Calculated properties

δ-HfN, O on the N site, 1/27 substitution
functional: DFT (PBE)
density of states within about 0.4 eV of the Fermi level: 0.298 states/eV per atom

1T-HfSe2
functional: PBE0@PBE
calculated smallest direct gap: 2.921 eV
experiment: smallest direct gap = 2.02 eV (1T, reflectivity)

TiPt2Se6 [P-3m1, trigonal], P on the Se site (site 1 of 3), 1/24 substitution
functional: PBE+D3(BJ)
density of states within about 0.4 eV of the Fermi level: 0.307 states/eV per atom

ordered Hg0.5Zn0.5O [P3m1, trigonal]
functional: r2SCAN+D4
volume: 14.1 Å³/atom